Computed values

Compound; Symmetry; Case; Theory; Remark; Volume [Å³ per atom]; observed
Tb₂FeGe₃ (terbium iron germanide); No. 62; -; DFT (PBE); -; 19.6; -
NiY2O4; I4/mmm; -; PET-OMat-S (machine-learned potential); -; 12.2; -
Ge₃Si; No. 160; -; GFN1-xTB (tight binding); -; 23.7; -
rutile VO₂; -; -; DFT (PBEsol); -; 9.6; volume = 9.77 Å³/atom (diffraction)
L21 MnCo₂Sb; -; -; r2SCAN meta-GGA; -; 13.3; -
SnPt₂S₆ (tin platinum sulfide); No. 164; -1% (0001) biaxial strain; PBE+D3(BJ); -; 19.0; -
Sc₂InN₃ (scandium indium nitride); No. 139; -; DFT (PBE); -; 12.1; -
Ge₅Sn₇; No. 25; -; GFN1-xTB (tight binding); -; 29.2; -
Au2Bi; Fd-3m; -; PET-OMat-S (machine-learned potential); -; 22.0; volume = 20.87 Å³/atom (diffraction)
tetragonal perovskite SrRuO₃; No. 140; +2.25% (001) biaxial strain; PET-OMat-S (machine-learned potential); -; 12.7; unstrained SrRuO3 (Pnma): volume = 12.08 Å³/atom (diffraction)
MoOs₂Al intermetallic; No. 225; -; DFT-LDA; -; 13.9; -
zinc blende MgSe; -; -; PBE+U; -; 26.9; -
MnCo intermetallic; No. 166; -1% axial strain in the [11-20] direction; MEAM (force field); -; 11.5; -
BePr₃PS₄; No. 215; -; PET-OMat-S (machine-learned potential); -; 25.1; -
PtPdSi₂ (platinum palladium silicide); No. 31; -; r2SCAN meta-GGA; -; 14.9; -
Cs₂BaSnBr₅Cl; No. 38; -; MACE-MPA-0 (machine-learned potential); -; 45.5; -
CdO (cadmium oxide); No. 225; under 4 GPa; DFT (PBEsol); -; 12.7; CdO (Fm-3m) at ambient pressure: volume = 12.94 Å³/atom (diffraction)
ZnTe; P63mc; -; MACE-MPA-0 (machine-learned potential); -; 29.9; ZnTe (F-43m): volume = 28.22 Å³/atom (diffraction)
Si₅GeN₈; No. 6; -1.2% axial strain in the [010] direction; DFT (PBEsol); -; 10.7; -
CdHgTe₂ (cadmium mercury telluride); No. 156; -1% axial strain in the [11-20] direction; DFT (PBEsol); -; 34.1; -
TaNBr; No. 65; -; CHGNet 0.3.0 (machine-learned potential); doubtful: it relaxed to a cell whose proportions differ from the given one's by over 8%; 17.9; -
ScAg₂ intermetallic; No. 139; -; DFT (PBE); -; 19.0; -
tetragonal PdO; P42/mmc; -; DFT (PBEsol); -; 12.3; volume = 12.23 Å³/atom (diffraction)
Mn₂Pt₃C (manganese platinum carbide); No. 212; -; DFT (PBE); -; 13.4; -
SnGeO₄; No. 150; under 0.5 GPa; r2SCAN meta-GGA; -; 20.2; -
BiTiO₃ (bismuth titanium oxide); No. 167; -; DFT (PBE); -; 12.5; -
TaHfN (tantalum hafnium nitride); No. 157; -; DFT (PBEsol); -; 13.9; -
51R-SiC; No. 160; -; EDIP (force field); -; 10.4; volume = 10.34 Å³/atom (51-layer polytype, diffraction)
SiSn; P63/mmc; -; DFT (PBE); -; 22.9; -
cinnabar HgTe; -; -; PBE+D3; -; 31.3; HgTe (F-43m): volume = 33.85 Å³/atom (diffraction)
WSeTe; No. 164; ordering with P-3m1 symmetry, 10% of pairs unlike; PBE+D3(BJ); -; 21.9; -
YSc2InN4; Pmmm; +3% biaxial strain in the (100) plane; DFT (PBEsol); -; 12.9; -